ilmenite-type MgGeO3: theory against experiment

Highest zone-center phonon (calculated without LO-TO splitting): calculated: rigid-ion Morse (force field) 864.3 cm⁻¹; r2SCAN+D3(BJ) 721.9 cm⁻¹; HSE 724 cm⁻¹; GGA-PBE 665.1 cm⁻¹; DFT-LDA 706.2 cm⁻¹; r2SCAN+U 714 cm⁻¹; r²SCAN 714 cm⁻¹; r2SCAN+D3(BJ)-ATM 719.4 cm⁻¹; GGA-PBEsol 686.4 cm⁻¹; rev-vdW-DF2 682.5 cm⁻¹; MACE-MPA-0+D3(BJ) (machine-learned potential) 679.6 cm⁻¹; PET-OMAD-S (machine-learned potential) 682.2 cm⁻¹; MACE-MPA-0 (machine-learned potential) 661.6 cm⁻¹; r2SCANh 730 cm⁻¹ | experiment: 719 cm⁻¹ (powder, 293 K, Raman spectroscopy); 722 cm⁻¹ (powder, Raman and infrared spectroscopy)
Transverse speed of sound: calculated: SevenNet-0 (machine-learned potential) 4.194 km/s; PET-MAD-S 1.6 (machine-learned potential) 4.625 km/s; r2SCAN+D3(BJ) 4.702 km/s; GGA-PBE 4.397 km/s; r2SCAN+rVV10 4.688 km/s; PBE+D3(BJ) 4.455 km/s; DFT-LDA 4.584 km/s; rigid-ion Morse (force field) 4.34 km/s; PET-MAD-S 1.6+D3(BJ) (machine-learned potential) 4.656 km/s; r²SCAN 4.662 km/s; PET-OMat-S (machine-learned potential) 4.358 km/s; PET-OMAD-S (machine-learned potential) 4.395 km/s; GGA-PBEsol 4.502 km/s | experiment: 4.21 km/s (ilmenite structure, polycrystal)
Longitudinal speed of sound: calculated: r2SCAN+D3(BJ) 8.245 km/s; GGA-PBE 7.753 km/s; PET-OMat-S (machine-learned potential) 7.718 km/s; PET-MAD-S 1.6+D3(BJ) (machine-learned potential) 8.127 km/s; r²SCAN 8.18 km/s; PBE+D3(BJ) 7.782 km/s; SevenNet-0 (machine-learned potential) 7.673 km/s; r2SCAN+rVV10 8.233 km/s; rigid-ion Morse (force field) 7.992 km/s; PET-MAD-S 1.6 (machine-learned potential) 8.068 km/s; PET-OMAD-S (machine-learned potential) 7.816 km/s; DFT-LDA 8.047 km/s; GGA-PBEsol 7.947 km/s | experiment: 7.97 km/s (ilmenite structure, polycrystal)
Volume: calculated: SevenNet-l3i5 (machine-learned potential) 10.09 Å³/atom; WC 10.02 Å³/atom; PBE0 9.67 Å³/atom; r²SCAN 9.696 Å³/atom; optPBE-vdW 10.07 Å³/atom; GGA-PBE 10.09 Å³/atom; HSE06+D3 9.45 Å³/atom; HSE 9.671 Å³/atom; optB86b-vdW 9.89 Å³/atom; DFT-LDA 9.504 Å³/atom; optB88-vdW 10.22 Å³/atom; GGA-PBEsol 9.778 Å³/atom; PET-OMAD-S (machine-learned potential) 9.791 Å³/atom; BLYP+D3(BJ) 10.09 Å³/atom | experiment: 9.67 Å³/atom (diffraction)
Density: calculated: optB86b-vdW 4.87 g/cm³; HSE 4.977 g/cm³; GGA-PBEsol 4.923 g/cm³; GGA-PBE 4.769 g/cm³; r2SCANh 5.01 g/cm³; rev-vdW-DF2 4.866 g/cm³; r²SCAN 4.96 g/cm³; r2SCAN+rVV10 5 g/cm³; r2SCAN+U 4.96 g/cm³; DFT-LDA 5.065 g/cm³; HSE06+D3 5.09 g/cm³; PBE0 4.98 g/cm³; r2SCAN+D3(BJ) 5.015 g/cm³; r2SCAN0 5.09 g/cm³ | experiment: 4.97 g/cm³ (ilmenite)
Lattice constant c: calculated: rev-vdW-DF2 13.8 Å; r²SCAN 13.73 Å; r2SCAN+D3(BJ) 13.67 Å; HSE 13.74 Å; GGA-PBEsol 13.76 Å; DFT-LDA 13.61 Å; GGA-PBE 13.93 Å | experiment: 13.76 Å (hexagonal, single crystal); 13.723 Å (ilmenite, 40 K, X-ray powder diffraction)
Thermal expansion at 300 K: calculated: a learned potential, quasi-harmonic to first order, on a structure that the potential relaxed and DFT didn't 6.8 10⁻⁶/K; PET-OMAD-S (machine-learned potential) 7.323 10⁻⁶/K; first-order quasi-harmonic phonons in HSE06 (with r2SCAN's k-mesh correction) 7.3 10⁻⁶/K; GGA-PBEsol 7.49 10⁻⁶/K; fully quasi-harmonic phonons in HSE06 (with r2SCAN's k-mesh correction) 7.5 10⁻⁶/K; r²SCAN 7.4 10⁻⁶/K; r2SCAN, quasi-harmonic to first order 7.3 10⁻⁶/K | experiment: 7.77 10⁻⁶/K (333 K, X-ray powder diffraction)
Bulk modulus: calculated: PBE+D3(BJ) 162.6 GPa; PET-MAD-S 1.6+D3(BJ) (machine-learned potential) 186 GPa; GGA-PBEsol 177.8 GPa; SevenNet-0 (machine-learned potential) 168.8 GPa; r2SCAN+rVV10 192 GPa; GGA-PBE 163.7 GPa; HSE 188.6 GPa; DFT-LDA 183.8 GPa; r²SCAN 188 GPa; PET-OMat-S (machine-learned potential) 163.2 GPa; PET-OMAD-S (machine-learned potential) 173.7 GPa; rigid-ion Morse (force field) 188 GPa; r2SCAN+D3(BJ) 193 GPa; r2SCAN+U 188 GPa | experiment: 187 GPa (ilmenite, cubic-anvil XRD); 180 GPa (single crystal, high-pressure single-crystal X-ray diffraction)
Lattice constant a: calculated: DFT-LDA 4.919 Å; HSE 4.936 Å; GGA-PBE 5.011 Å; r²SCAN 4.945 Å; r2SCAN+D3(BJ) 4.931 Å; GGA-PBEsol 4.962 Å; rev-vdW-DF2 4.984 Å | experiment: 4.938 Å (diffraction); 4.932 Å (ilmenite, 40 K, X-ray powder diffraction)